crystal  space group  system  measured  method  remark  result
copper  -  -  shear modulus = 48.3 GPa (fcc), Young's modulus = 130 GPa (fcc, 298 K), C11 = 168.4 GPa (fcc), C12 = 121.4 GPa (single crystal, 300 K), C44 = 75.4 GPa (at room temperature, by averaging published measurements, on single crystals), Poisson's ratio = 0.35 (298 K)  PBE  doubtful  shear modulus (VRH average) 52.94 GPa; Hill-averaged Young's modulus 142.3 GPa; c11 188.6 GPa; c12 134.0 GPa; c44 82.23 GPa; isotropic Poisson ratio (VRH) 0.344
Sn₃CuAu₂  P6₃/mcm  +2% biaxial strain parallel to (0001)  -  PBEsol  -  ε_zz (z normal to the (0001) plane) -1.101 %
W₂S₃Se  -  two-dimensional crystal  -  PET-OMat-S (machine-learned potential)  -  formation enthalpy -0.76 eV atom⁻¹
zinc-blende AlAs  F-43m  -3% biaxial strain in the (110) plane  -  PBEsol  -  strain-induced change in total energy 19.44 meV atom⁻¹; mean in-plane stress (negative in compression) -4.537 GPa
WVNb₃C₅  R3m  -  -  r²SCAN  -  formation enthalpy -0.47 eV atom⁻¹
AlGa₂N₃  R3  -  -  LDA  doubtful: it includes the strain energy of another functional's geometry  formation enthalpy -1.27 eV atom⁻¹
Sc3InN4  R-3m  +2.4% uniaxial strain along [1-100]  -  PBE  -  mean atomic volume 12.0 Å3/atom
tellurium-I  -  -  volume = 33.94 Å³/atom (diffraction)  PBE+D3(BJ)  -  mean atomic volume 32.1 Å3/atom